DFT results

Cd₄Ni₃Co₂Se₉ in C2, #5 by r2SCAN => atomic volume 23.9 Å³/atom
LiLaTiO₄ in P4/nmm, #129 by r2SCAN => atomic volume 12.3 Å³/atom [experiment: volume = 12.28 Å³/atom (diffraction)]
Sc₂Pd₂In in Cmmm, #65 by r2SCAN => atomic volume 19.6 Å³/atom
MgIrPtGa in F-43m by PBE => atomic volume 14.8 Å³/atom
Rb2OsO4 in P-62m by r2SCAN => atomic volume 17.8 Å³/atom
Ba₂AuNbO₆ in I4/m, #87 by HSE06 => atomic volume 14.7 Å³/atom
TbPd₄In₃ in Im3̄m, #229 by PBE => atomic volume 19.0 Å³/atom
Pb₂ReO₅ in C2/m, #12 by PBEsol => atomic volume 15.8 Å³/atom
CrBr₂F in Immm, #71 by r²SCAN+rVV10 => atomic volume 21.4 Å³/atom
Ag₃Pb(PO₄)₂ in C2/m, #12 by r2SCAN => atomic volume 13.2 Å³/atom
Re₃Os₄Pd in P6̄m2, #187, no spin by r2SCAN => atomic volume 14.3 Å³/atom
NiO₂ in Pnnm, #58 by r²SCAN+U => atomic volume 8.9 Å³/atom
VO₂ in Pca2₁, #29 by PBE => atomic volume 9.0 Å³/atom [experiment: VO2 (P21/c): volume = 9.84 Å³/atom (diffraction)]
Ta₃Nb₄B₂C₆ in P6̄m2, #187 by r2SCAN => atomic volume 10.8 Å³/atom
LaNiSb₂ in P4/nmm, #129 by r²SCAN+rVV10 => atomic volume 24.3 Å³/atom
Li₂BeGeO₄ in C222₁, #20 by r²SCAN+rVV10 => atomic volume 9.5 Å³/atom
K₂Te₃ in Pnma, #62 by r²SCAN+rVV10 => atomic volume 36.8 Å³/atom [experiment: volume = 38.32 Å³/atom (diffraction)]
LaBiCu₂S₄ in P2₁, #4 by PBE => atomic volume 21.1 Å³/atom
CsGa4As3Se2 in P-4m2 by r2SCAN => atomic volume 25.6 Å³/atom
Cs₂NaAcCl₆ in Fm3̄m, #225 by HSE06 => atomic volume 35.6 Å³/atom
MgNiIrGa in F4̄3m, #216 by r2SCAN => atomic volume 13.4 Å³/atom
K₂PdF₆ in P3̄m1, #164 by r²SCAN+rVV10 => atomic volume 14.0 Å³/atom [experiment: volume = 14.68 Å³/atom (diffraction)]
ordered Ti₂Cd₀.₅Zn₀.₅ in P4/mmm, #123, no spin by r2SCAN => atomic volume 17.1 Å³/atom
Ti4H3 in I41/amd by r2SCAN => atomic volume 11.1 Å³/atom